Experimentally, unstrained MgTe (F-43m) has a band gap of 3.67 eV (2 K). Calculations on NiAs-type magnesium telluride (-0.5% uniaxial strain along [1-100]) with SCAN0 yield a calculated minimum direct band gap of 3.909 eV, a strain energy E_s of 0.156 meV atom⁻¹ and a uniaxial stress (tension positive) of -0.357 GPa.
Calculations on trigonal Ga₃Y₄BN₈ [P3m1, No. 156] with HSE yield a calculated minimum direct band gap of 1.521 eV.
With HSE, we obtain for monoclinic PbBeSSe [Cm, No. 8] a calculated minimum direct band gap of 2.073 eV.
With vdW-DF-cx, we obtain for tetragonal RuWO₄ [I4₁md, No. 109] (remark: doubtful: the gap is so narrow that the bands may be crossed or inverted) a calculated minimum direct band gap of 0.515 eV.
In experiments on ZnTe (F-43m) at ambient pressure, the band gap is 2.26 eV (bulk). With PBE0, we obtain for orthorhombic zinc telluride [Pnma, No. 62] (at 0.5 GPa) a calculated minimum direct band gap of 3.077 eV.
Calculations on BaZrHf2O7 [C2] (on the lattice of BaZrTi2O7) with DSH yield a calculated minimum direct band gap of 6.973 eV.
With HSE, we obtain for tetragonal K₂TeBrCl₅ [I4mm, No. 107] (-2.4% uniaxial strain along [100]) a calculated minimum direct band gap of 3.381 eV, a strain energy E_s of 0.651 meV atom⁻¹ and a uniaxial stress (tension positive) of -0.431 GPa.
Calculations on monoclinic Cs₂PbBr₄ [C2/m, No. 12] (on the lattice of Rb2PbBr4) with PBE0 yield a calculated minimum direct band gap of 4.667 eV.
Calculations on SbNS2Cl6 [Immm] with r²SCAN+D3(BJ) yield a calculated minimum direct band gap of 1.868 eV.
With HISS+SOC, we obtain for B5P2Bi2Sb [R3m] (-1.2% biaxial strain in the (11-20) plane) a calculated minimum direct band gap of 1.060 eV.
With GW (G0W0 from HSE06), we obtain for rhombohedral Al₃SbO₇ [R3m, No. 160] a calculated minimum direct band gap of 5.289 eV.
With TASK, we obtain for monoclinic Bi₂YS₄Cl [C2/m, No. 12] (at 1.5 GPa) a calculated minimum direct band gap of 2.953 eV.
With HSE, we obtain for CuBSSe [Cc] (at 4 GPa) a calculated minimum direct band gap of 2.287 eV and a harmonic mean of the directional hole effective masses of 0.370 m₀.
With MVS, we obtain for triclinic CdAuF₅ [P1̄, No. 2] a calculated minimum direct band gap of 2.958 eV.
Calculations on rhombohedral ordered In₀.₁₂₅Sc₀.₈₇₅N [R3̄m, No. 166] with HSE yield a calculated minimum direct band gap of 2.220 eV.
Calculations on tetragonal Ba₅Bi₂OSe [P4/mmm, No. 123] with TPSSh yield a calculated minimum direct band gap of 0.987 eV and a median optical transition energy E_med of 3.892 eV.